According to HISS, Li2PbGeCl6 [R3] has a volume of 25 Å³/atom.
According to HSE, WCo [Pmma] has a volume of 13 Å³/atom.
At the GGA-PBEsol level, the Ti-Ag-Al compound Ti2AgAl3 [Cmmm] (-0.75% equibiaxial strain in (010)) shows a volume of 16 Å³/atom.
At the SevenNet-l3i5 (machine-learned potential) level, barium vanadium palladium oxide (BaV2PdO8) [P-3] (+1% equibiaxial strain in (11-20)) shows a volume of 16 Å³/atom.
According to PET-OMat-S (machine-learned potential), MnCo2Ge [Fm-3m] (at 5 GPa) has a volume of 12 Å³/atom.
According to optB86b-vdW, the W-Au-Zn compound W2Au3Zn [P4/mmm] has a volume of 16 Å³/atom.
According to r²SCAN, InSiP [R3m] has a volume of 24 Å³/atom.
At the LDA level, CrAs2 [P-6m2] shows a volume of 16 Å³/atom.
In the lab, unstrained TaNO (P21/c) shows a volume of 10.76 Å³/atom (diffraction). According to PET-MAD-S 1.6 (machine-learned potential), baddeleyite-type TaNO (-1% equibiaxial strain in (001)) has a volume of 11 Å³/atom.
At the GGA-PBEsol level, Ag2HgSiS3Se [Cm] shows a volume of 22 Å³/atom.
At the PET-OMat-S (machine-learned potential) level, magnesium calcium oxide (MgCa3O4) [Cmmm] shows a volume of 13 Å³/atom.
At the GGA-PBEsol level, the Zr-Sn compound ZrSn2 [Cmcm] shows a volume of 22 Å³/atom.
At the N12 level, FePdPt2 [P4/mmm] shows a volume of 14 Å³/atom.
According to HSE, the Sr-Rh-Sn compound SrRhSn [P4/nmm] has a volume of 26 Å³/atom.
According to GGA-PBEsol, LaTiNi2 [Amm2] has a volume of 17 Å³/atom.
Experiment gives unstrained Li2O (Fm-3m) a volume of 8.18 Å³/atom (diffraction). According to r2SCAN+D3(BJ)-ATM, lithia [Fm-3m] (+2.4% equibiaxial strain in (110)) has a volume of 8 Å³/atom.